crystal  space group  case  method  remark  result  measured
Zr₅CN₄  R-3m, No. 166  (10-110) surface plane  r2SCAN  -  adsorption energy of H by r2SCAN -0.32 eV; adsorption energy of S by r2SCAN -1.82 eV; adsorption energy of H less that of S by r2SCAN 1.51 eV  -
Mn₃Al₉Si (manganese aluminum silicide)  P6₃/mmc, No. 194  -  r2SCAN  -  largest atomic moment 1.95 μB; magnetisation 0.33 T; size of the spin polarisation at Fermi level 5 %; lead of parallel spins over the best other order 7 meV per magnetic atom  -
MgHgSeS  R3m, No. 160  Ag_Mg  a hydrogen-like model (on r2SCAN+rVV10's band mass)  a hydrogen-like estimate  defect's acceptor level, above the valence-band top 0.06 eV; defect's deepest level, from the nearer band edge 0.06 eV  -
alpha-Bi₂O₂(SeO₃)  Aem2, No. 39  -  derived from HSE06, and from the study of self-trapping (r2SCAN+rVV10, with the carrier's self-interaction removed), with any spin-orbit correction  -  computed band gap, with any spin-orbit shift, less the depth of the self-trapped electron's level 1.13 eV  -
BaCN2  I4/mcm  -  HSE06  -  computed least direct gap 4.02 eV; computed band gap with spin-orbit coupling 3.81 eV; density 4.50 g/cm³; energy above competing phases 31 meV/atom  BaCN2 (orthorhombic, Pn21a or Pnma): density 3.11 g/cm³ (single crystal, X-ray density, X-ray diffraction)
intermetallic Nd₂Rh₄In₃  Cmce, No. 64  (150) surface plane  r2SCAN  -  surface energy 1.36 J/m2  -
InTaS₂ (indium tantalum sulfide)  P-6m2, No. 187  (0001) surface plane  PBEsol  -  work function 3.58 eV  -
InGa2N3  Cmc21  -  r2SCANh  -  magnetic moment 0.00 μB/atom  -
ZrSnO₃ (zirconium tin oxide)  R-3, No. 148  -  a search for hops corrected in HSE06 (with a learned potential, which alone relaxed some or all structures)  -  migration barrier for interstitial Cu along the easiest path, by HSE06 0.931 eV  -
La₅Sb₄Te  Immm, No. 71  (103) surface plane  r2SCAN  -  surface energy 0.71 J/m2  -
La₁₇Sn₆ReO₃₆ (lanthanum tin rhenium oxide)  P1, No. 1  -  r2SCAN  the magnetic order is undecided  largest atomic moment 0.78 μB; magnetisation 0.02 T; lead of parallel spins over the best other order 0.0 meV per magnetic atom  -
Zn3TeS2  Cc  -  r2SCAN  -  magnetic moment 0.00 μB/atom  -
Ag₂Te₃S  Cc, No. 9  V_Ag⁰  r2SCAN+rVV10  -  change of the net moment by a vacancy 0.00 μB  -
Ca₂ZrO₄ (calcium zirconium oxide)  Pbca, No. 61  -  a hybrid's calculation of manganese's light (HSE06 ΔSCF on r2SCAN+U's structure, scaled to measurement)  -  energy of Mn²⁺'s emission 2.058 eV  -
IrNb₉S₂₀ (iridium niobium sulfide)  P-1, No. 2  scheme: MBD-FI, parts: layers  HSE06+TS (on r2SCAN+rVV10's structures)  -  exfoliation energy in HSE06+TS 34.0 meV/Å²  -
Ti₃₆In₁₈ON₁₇  P-3m1, No. 164  without spin polarization  r2SCAN  -  density 6.53 g/cm³; cohesive energy 5.34 eV/atom; states at Fermi level 0.515 per eV per atom  -